Computed values

Formula, Symmetry, System, Method, Remark, Result, experiment
FeMnO3, P21/m, -, PBEsol+DMFT, -, largest lasting moment of a d shell in the paramagnet 3.780 μB; largest instantaneous moment of a d shell 3.810 μB, -
Ca2Ga2O5, Ima2, "+2.4% uniaxial strain along [010], other dimensions held", hybrid DFT (HSE06), -, computed smallest direct gap 3.694 eV; median energy of the optical transitions 10.66 eV, -
CH7N7O4, "Pc, No. 7", -, HSE06+D3, -, computed band gap 3.82 eV, -
FeNi3, "P4/mmm, No. 123", on the lattice of FePt3, DFT-PBEsol, -, net moment 0.15 μB/atom, "unstrained FeNi3 (Cu3Au type, Pm-3m): saturation moment per atom 1.2 μB (ordered, approximate)"
moissanite-6H (silicon carbide), -, +5.4% shear strain between [11-20] and [1-100], EDIP (force field), -, energy relative to the unstrained cell 14.26 meV/atom; shear stress 7.981 GPa, -
Nb3Co3Pt2, "Pmm2, No. 25", on the lattice of Mo3Co3Pt2, DFT-PBEsol, -, mean distance to the nearest neighbour 2.426 Å; mean distance from the Nb site to its 14 nearest neighbours 2.786 Å, -
WIr2Co, "Amm2, No. 38", -, DFT (r2SCAN), -, longitudinal speed of sound in a polycrystal 5.415 km/s; transverse speed of sound in a polycrystal 3.028 km/s; elastic Debye temperature 419.4 K, -
Sn3Te, "P4/mmm, No. 123", -, WC, -, reflectance at 589 nm 82.77 %; refractive index at 589 nm 1.757; extinction coefficient at 589 nm 5.760; refractive index at 193 nm 0.824; extinction coefficient at 193 nm 2.144, -
Mn3N2 (manganese(II) nitride), "I4/mmm, No. 139", -, DFT (LDA), not the ground state, density of states within about 0.2 eV of the Fermi level 0.840 states/eV per atom; spin polarisation near the Fermi level -2.88 %; largest spin moment on one atom 2.514 μB; magnetocrystalline anisotropy (positive for an easy axis) -0.156 meV/atom; magnetocrystalline anisotropy per volume (positive for an easy axis) -2.696 MJ/m³; orbital moment of the most magnetic element 0.006 μB, "ordered moment 3.4 μB (for Mn, 11 K, neutron powder diffraction)"
EuCuSF, "P4/nmm, No. 129", -1% uniaxial strain along [001], DFT (r2SCAN), -, computed band gap 0.25 eV, -
KPtAu3C6N6, "P312, No. 149", -, DFT (r2SCAN), -, density 5.241 g/cm³; mean distance to the nearest neighbour 1.468 Å; lattice constant a 6.712 Å; mean distance from the Pt site to its 6 nearest neighbours 2.168 Å, -
V2Ta3Nb2C7, R3m, "+2.4% uniaxial strain along [0001], other dimensions held", DFT (r2SCAN), -, mean distance to the nearest neighbour 2.198 Å; shortest distance from V to its first shell of neighbours 2.140 Å; longest distance from V to its first shell of neighbours 2.181 Å, -